{"compound": "AsOF", "space_group": "Cc", "system": "+1% biaxial strain in the (100) plane", "method": "r²SCAN", "hole conductivity effective mass (directional harmonic mean) [m0]": 1.701}
{"compound": "Ni4GeSi", "space_group": "P4/mmm, tetragonal", "method": "RPA@r²SCAN", "formation energy from the elements [eV per atom]": -0.18}
{"compound": "Zr2HfSTe5", "space_group": "Cm, monoclinic", "system": "+0.5% isotropic strain within the (001) plane", "method": "r²SCAN+D3(BJ)", "longest Te–neighbour distance in the first coordination sphere [Å]": 2.930, "strain perpendicular to the (001) plane [%]": -0.354}
{"compound": "Co2NiTi", "space_group": "P4/mmm, tetragonal", "system": "constrained to the TiRhCo2 lattice", "method": "LAK", "remark": "doubtful", "net magnetic moment μ [μB/atom]": 0.45}
{"compound": "PS3F", "space_group": "Pc, monoclinic", "system": "+2.4% isotropic strain within the (100) plane", "method": "LDA", "hole conductivity effective mass (directional harmonic mean) [m0]": 1.482}
{"compound": "RuZrSi", "space_group": "Pnma, orthorhombic", "system": "-2.4% axial strain in the [001] direction", "method": "r²SCAN+SOC", "density of states within about 0.4 eV of the Fermi energy [states/eV per atom]": 0.419}
{"compound": "Pt2Ta", "space_group": "Immm, orthorhombic", "method": "AM05", "remark": "doubtful: it includes the strain energy of another functional's geometry", "formation energy from the elements [eV per atom]": -0.76}
{"compound": "Zn2PdAgTi8", "space_group": "I4/mmm, tetragonal", "system": "-1% axial strain in the [001] direction", "method": "HSE06", "density of states within about 0.4 eV of the Fermi energy [states/eV per atom]": 0.428}
{"compound": "LaPbNaBr6", "space_group": "P3, trigonal", "method": "MACE-MPA-0 (machine-learned potential)", "mean atomic volume [Å³/atom]": 29.7}
{"compound": "Ga3Ba3Si2SbO14", "space_group": "P321, trigonal", "method": "TASK", "median energy of optical transitions [eV]": 13.10}
{"compound": "Sr2MgS3", "space_group": "P-3m1", "method": "PET-OMAD-S (machine-learned potential)", "shear modulus (VRH average) [GPa]": 32.02, "VRH-averaged elastic modulus E [GPa]": 81.19, "C11 [GPa]": 93.36, "C12 [GPa]": 39.47, "C13 [GPa]": 39.61, "C33 [GPa]": 101.2}
{"compound": "CsCl-type CsBr", "space_group": "Pm-3m, cubic", "system": "-2.4% isotropic strain within the (110) plane", "method": "r²SCAN", "calculated smallest valence-to-conduction band gap at the same k-point [eV]": 5.235, "measured": "unstrained CsBr (Pm-3m): band gap = 7.3 eV"}